DFT results

MgZnSe2 in R-3m / vdW-DF-C09 / mean atomic volume 20 Å³/atom
Cs2NaAlF6 in #225 / r²SCAN / m_e* 0.47 m₀
La2IrSn4 in Amm2, +3% biaxial strain in the (010) plane / PBE / mean atomic volume 28 Å³/atom
Co5AuSn2 in #38 / WC (remark: doubtful: it includes the strain energy of another functional's geometry) / ΔE_f 0.1 eV per atom
YPt2InP in P4/nmm, at 15 GPa / LDA / density of states N(E) averaged over approximately E_F ± 0.2 eV 0.513 states/eV per atom
chalcopyrite copper gallium diselenide in #122 / PBEsol+D3(BJ) / mean atomic volume 21 Å³/atom; vs experimental value: volume 21.76 Å³/atom (293 K, diffraction)
cristobalite silica in #92, (110) in-plane biaxial strain of +3%, no out-of-plane cell relaxation / LDA / average nearest-neighbor distance 1.609 Å / shortest O–neighbor distance in the first coordination shell 1.609 Å / longest O bond length in the first coordination shell 1.609 Å
Ba2Au3Bi3O8 in R32 / MACE-MPA-0 (machine-learned potential) / ΔE_f -1.1 eV per atom
In5AlP6 in #115, at p = 3 GPa / PBEsol / m_e* 0.10 m₀
Ba3ZrTi2O9 in #164, +1.5% shear deformation between [0001] and [1-100] / PBEsol / average nearest-neighbor distance 2.153 Å / shortest Ba–neighbor distance in the first coordination shell 2.821 Å / longest Ba bond length in the first coordination shell 2.921 Å
NbRu2 in #227 / SCAN / density of states N(E) averaged over approximately E_F ± 0.2 eV 1.113 states/eV per atom
WC-type niobium nitride / MS2 / density of states N(E) averaged over approximately E_F ± 0.2 eV 0.084 states/eV per atom